First-principles data

HSE run on cubic intermetallic HfPtCuZn (F-43m), keeping the TaPtCuZn lattice finished: calculated band gap = 0.00 eV
GGA-PBEsol run on BaMgOPo (P63mc), +3% biaxial strain in the (0001) plane finished: strain energy = 12.17 meV per atom, average of the two in-plane principal stresses (tension taken as positive) = 2.353 GPa
r²SCAN run on stannite-type Cu2FeGeSe4 finished: magnetic moment per atom = 0.00 μB per atom
r²SCAN run on orthorhombic NiGe (Pnma), +3% uniaxial strain along [010] finished: electron-phonon coupling parameter = 0.215, electronic mean free path ℓ at 300 K = 13.30 nm
GGA-PBEsol run on rhombohedral sodium tantalum bismuth oxide (Na2TaBiO6) (R3), ε_biax = -0.8% in the (10-10) plane finished: strain energy = 1.222 meV per atom, average of the two in-plane principal stresses (tension taken as positive) = -1.994 GPa
GGA-PBEsol run on rhombohedral indium gallium titanium nitride (In2Ga2TiN5) (R3m) finished: magnetic moment per atom = 0.06 μB per atom
r²SCAN run on hexagonal cesium rubidium yttrium oxide (CsRbY2O4) (P-6m2) finished: crystal density = 5.379 g/cm^3, average distance from each atom to its closest neighbor = 2.488 Å, cell parameter a = 3.508 Å, unit-cell parameter c = 13.33 Å, Y-site bond length averaged over the 6 nearest neighbours = 2.321 Å
GGA-PBEsol run on monoclinic Al4B2N4AsP (Cm) finished: calculated lowest direct band-gap energy E_dir = 0.876 eV
TASK run on rhombohedral cadmium zinc indium oxide (CdZnIn4O8) (R3m) finished: electron effective mass m* = 0.24 m0
r2SCAN+D3(BJ) run on rhombohedral TeSe2 (R-3m) finished: cell parameter a = 3.934 Å, unit-cell parameter c = 18.74 Å, crystal density = 5.663 g/cm^3, average distance from each atom to its closest neighbor = 2.814 Å, shortest Te–neighbor distance in the first coordination shell = 2.814 Å, longest Te bond length in the first coordination shell = 2.814 Å
GGA-PBEsol run on monoclinic indium gallium selenide (InGaSe3) (Cc) finished: electron effective mass m* = 0.11 m0
sX-LDA run on rhombohedral CdNiC2O6 (R-3), ε_biax = -1% in the (0001) plane finished: calculated band gap = 5.37 eV
BLYP run on Ni5Cu (P4/mmm) finished: atomic volume = 11.6 Å^3/atom
optPBE-vdW run on rhombohedral SiP (R-3m) finished: calculated band gap = 0.78 eV; vs measured: SiP (Cmc21): band gap = 1.71 eV
HSE run on Cd2Sn2PAs3 (C2) finished: calculated lowest direct band-gap energy E_dir = 0.506 eV
LDA run on ScCo4Au (F-43m) (remark: doubtful) finished: average DOS within approximately ±0.2 eV of the Fermi level = 1.500 states/eV per atom
PET-OMat-S (machine-learned potential) run on SnPbSi2 (R3m) finished: bulk modulus B = 43 GPa
r²SCAN run on orthorhombic scandium molybdenum boride (ScMoB2) (Amm2) finished: bulk resistivity at room temperature = 16.0 μΩ-cm
GGA-PBEsol run on Ni3C (R-3c), +2.4% biaxial strain in the (0001) plane, other dimensions held finished: average DOS within approximately ±0.2 eV of the Fermi level = 0.667 states/eV per atom, strain energy = 15.64 meV per atom, average of the two in-plane principal stresses (tension taken as positive) = 10.22 GPa
HSE run on AgAuAl2Se4 (I-4) finished: formation enthalpy = -0.68 eV atom⁻¹
GGA-PBEsol run on tetragonal intermetallic NbNi4Al5 (P4/mmm) finished: minimum optical phonon frequency ω_min at the Γ point (imaginary modes negative) = 91.44 1/cm, phonon contribution to the basal-plane electrical resistivity at 300 K = 11.37 μΩ-cm, c-axis electron-phonon resistivity at 300 K = 17.14 μΩ-cm, electron-phonon coupling parameter = 0.267, electronic mean free path ℓ at 300 K = 11.02 nm
HSE run on LaNiGa3 (I-4m2) finished: formation enthalpy = -0.62 eV atom⁻¹
r²SCAN run on tetragonal CdMg4SeTe4 (I4/mmm), under an applied pressure of 4 GPa finished: minimum optical phonon frequency ω_min at the Γ point (imaginary modes negative) = 26.61 1/cm
MS1 run on orthorhombic Sc3VO4Cl4 (Fmm2) (remark: doubtful: it includes the strain energy of another functional's geometry) finished: formation enthalpy = -2.88 eV atom⁻¹